compound, space group, case, method, remark, result, experimental value
ordered Sn₀.₂₅Si₀.₇₅, Fmm2, -, PET-MAD-S 1.6 (machine-learned potential), -, incompressibility 68 GPa, -
pyrochlore Lu2Zr2O7, Fd-3m, -, SevenNet-l3i5 (machine-learned potential), -, Hill-averaged shear modulus G_H 84.83 GPa; Young's modulus (Voigt–Reuss–Hill average) 217.5 GPa; second-order elastic constant C11 310.1 GPa; second-order elastic constant C12 94.04 GPa; second-order elastic constant C44 72.12 GPa; ω_max(Γ) of the simulation cell 755.8 cm-1, -
CuInO2, R3m, -, vdW-DF-cx, -, volume per atom 13.8 Å^3/atom, CuInO2 (R-3m): volume 13.60 Å³/atom (diffraction)
Al₃PAs₂, P3m1, "neutral phosphorus vacancy (VP), relative to the pure elements, supercell of 24 atoms", PET-OMat-S (machine-learned potential), -, formation enthalpy 3.87 eV, -
Mo, Im-3m, "(110) surface, 15.5 Å film", DFT-LDA, doubtful: it includes the strain energy of another functional's geometry, surface energy per unit area 3.17 J m⁻², "Mo (bcc, Im-3m): mean surface energy 2.2 J/m²"
CoCu, P-6m2, "(11-20) surface, 12.3 Å film", DFT (PBEsol), -, average distance from each atom to its closest neighbor 2.389 Å; height difference between the highest and lowest nuclei in the film 11.06 Å; shortest nearest-neighbor distance 2.280 Å, -
Li3Cl2Br, P3m1, -, DFT (PBE), -, Hill-averaged shear modulus G_H 8.03 GPa; Young's modulus (Voigt–Reuss–Hill average) 21.60 GPa; second-order elastic constant C11 34.60 GPa; second-order elastic constant C12 19.05 GPa, -
MgZnSe2, P3m1, "(11-20) surface, 4.1 Å film", HSE06@PBE, -, calculated E_gap 3.87 eV, -
Ga₃V₃N₈, Pm, "carbon at the nitrogen position (C_{N}) (site 3 of 8), 1-in-16 replacement", DFT (PBEsol), -, substitution energy E_sub 3.43 eV, -
ordered SnS₀.₅Se₀.₅, Pmc2₁, "two-dimensional crystal, thickness of 3 layers", rev-vdW-DF2, -, cleavage energy 0.48 J m⁻², -
NiAl₂, P3̄m1, -, DFT (r2SCAN), -, density of states within about 0.4 eV of the Fermi energy 0.408 states/eV per atom, -
ordered In₀.₅Al₀.₅N, P3m1, "neutral nitrogen vacancy (VN) (next to 3 Al and 1 In), relative to the pure elements, supercell of 36 atoms", PET-OMat-S+D3(BJ) (machine-learned potential), -, formation enthalpy 3.34 eV, -
LiAgIn₂Te₄, I4̄, "sodium at the lithium position (NaLi), 1-in-4 replacement", PBEsol+D3(BJ), -, calculated largest energy gap near the Fermi level 0.748 eV; calculated energy of the lowest unoccupied state relative to the highest occupied state 0.748 eV, -
ordered Hf₀.₅Ti₀.₅O₂(001) surface, P2₁/c, 7.8 Å thin film, DFT (PBE), -, surface energy per unit area 1.19 J m⁻², -
ordered TaAs₀.₇₅P₀.₂₅, C2, -, PET-OMAD-S (machine-learned potential), -, heat of formation -0.70 eV/atom, -
WMo3N4, P-3m1, -, DFT (PBE), doubtful: it includes the strain energy of another functional's geometry, heat of formation -0.33 eV/atom, -